Within Stillinger-Weber (force field), CdHg2Zn2Te5 (cadmium mercury zinc telluride) in No. 44 is found to have a cell volume per atom of 31.5 Å³ per atom.
Within DFT-PBEsol, HfMoCo2Si2 (hafnium molybdenum cobalt silicide) in No. 31 is found to have a cell volume per atom of 13.1 Å³ per atom.
chalcopyrite CuTlSe2 was studied in PBE+U, where its cell volume per atom equals 26.7 Å³ per atom. In experiments on it, the volume is 24.81 Å³/atom (diffraction).
Cl3 Cs4 N3 in No. 8 was studied in DFT-PBEsol, where its cell volume per atom equals 35.8 Å³ per atom.
Within DFT-PBE, Ge2 Si1 in No. 156 is found to have a cell volume per atom of 22.5 Å³ per atom.
SrZrGaSb (strontium zirconium gallium antimonide) in No. 38 (+1% uniaxial deformation along [100]) was studied in SevenNet-0 (machine-learned potential) (remark: doubtful: it relaxed to a cell whose proportions differ from the given one's by over 8%), where its cell volume per atom equals 28.1 Å³ per atom.
Within DFT-PBEsol, N2 Si1 Zn1 in No. 160 ((10-10)-plane biaxial strain: -1.5%) is found to have a cell volume per atom of 10.3 Å³ per atom.
Within EAM (force field), the Fe-Co-Ni compound Fe6Co5Ni in No. 47 (+1.6% uniaxial deformation along [010]) is found to have a cell volume per atom of 11.4 Å³ per atom.
HfTi2O6 in P-3m1 was studied in DFT-PBEsol, where its cell volume per atom equals 9.6 Å³ per atom.
Within PET-OMAD-S (machine-learned potential), B2NP in R3m (-0.75% biaxial strain in the (0001) plane) is found to have a cell volume per atom of 8.6 Å³ per atom.
Within DFT (LDA), Ti3ZrO8 (titanium zirconium oxide) in No. 115 is found to have a cell volume per atom of 9.7 Å³ per atom.
KAu3S2 (potassium gold sulfide) in No. 12 was studied in DFT-PBE, where its cell volume per atom equals 28.3 Å³ per atom.
YSc6AlN8 in C2/m (+0.8% uniaxial strain along [001]) was studied in PET-OMAD-S (machine-learned potential), where its cell volume per atom equals 11.3 Å³ per atom.
InLiSe (indium lithium selenide) in No. 123 was studied in PET-OMAD-S (machine-learned potential), where its cell volume per atom equals 24.4 Å³ per atom.
the Ti-V compound Ti2V in No. 187 was studied in SevenNet-0 (machine-learned potential), where its cell volume per atom equals 15.9 Å³ per atom.
Within DFT-PBEsol, Mg3ZnO4 in C2/m (C2/m order with 42% unlike pairs) is found to have a cell volume per atom of 9.4 Å³ per atom.
Within PET-OMAD-S (machine-learned potential), ZnTe (zinc telluride) is found to have a cell volume per atom of 28.0 Å³ per atom. In experiments on it, the volume is 28.22 Å³/atom (diffraction).
IrNiSi (iridium nickel silicide) in No. 216 was studied in DFT-r2SCAN, where its cell volume per atom equals 13.9 Å³ per atom.
Cs2PtC2 in P-3m1 was studied in CHGNet 0.3.0+D3(BJ) (machine-learned potential), where its cell volume per atom equals 28.3 Å³ per atom. Experiment gives it a volume of 28.71 Å³/atom (diffraction).
Within DFT-PBEsol, TaNbP8 (tantalum niobium phosphide) in No. 123 is found to have a cell volume per atom of 16.3 Å³ per atom.
As1 Cu1 F4 in No. 166 was studied in SevenNet-0 (machine-learned potential), where its cell volume per atom equals 12.5 Å³ per atom.
CoPt2Si6 (cobalt platinum silicide) in No. 139 was studied in DFT-PBEsol, where its cell volume per atom equals 14.8 Å³ per atom.
Within DFT (LDA), 2H-WSe2 in No. 194 (under an applied pressure of 4 GPa) is found to have a cell volume per atom of 18.6 Å³ per atom. In the lab, WSe2 (P63/mmc) at ambient pressure shows a volume of 20.26 Å³/atom (diffraction).
Within CHGNet 0.3.0 (machine-learned potential), δ-WN is found to have a cell volume per atom of 10.4 Å³ per atom. In experiments on it, the volume is 10.23 Å³/atom (diffraction).
Within DFT-PBEsol, delta-MoN in No. 186 ((0001)-plane biaxial strain: +1.5%) is found to have a cell volume per atom of 10.0 Å³ per atom. When unstrained MoN (P63mc) is measured, the volume is 10.01 Å³/atom (diffraction).
Within MACE-MPA-0+D3(BJ) (machine-learned potential), GeSSe in P3m1 is found to have a cell volume per atom of 21.0 Å³ per atom.
Within PBE+U, Sr5Fe2BiO10 (strontium iron bismuth oxide) in No. 139 is found to have a cell volume per atom of 14.7 Å³ per atom.
O7 Sc1 Si2 Y1 in No. 5 ((010)-plane biaxial strain: +3%) was studied in DFT-PBE, where its cell volume per atom equals 12.8 Å³ per atom.
Co3Cu3Cd2N2 (cobalt copper cadmium nitride) in No. 115 ((001)-plane biaxial strain: +0.8%) was studied in DFT-PBE, where its cell volume per atom equals 12.0 Å³ per atom.
Within PBE+U, Y2LuMn3O9 (yttrium lutetium manganese oxide) in No. 185 is found to have a cell volume per atom of 12.6 Å³ per atom.
Ge1 Ni2 Si1 in No. 25 (+1% uniaxial deformation along [100]) was studied in WC, where its cell volume per atom equals 12.2 Å³ per atom.
Within SevenNet-l3i5+D3(BJ) (machine-learned potential), EuH2 in Pnma (+0.75% biaxial strain in the (001) plane) is found to have a cell volume per atom of 13.0 Å³ per atom. Experiment gives unstrained EuH2 (Pnma) a volume of 14.20 Å³/atom (diffraction).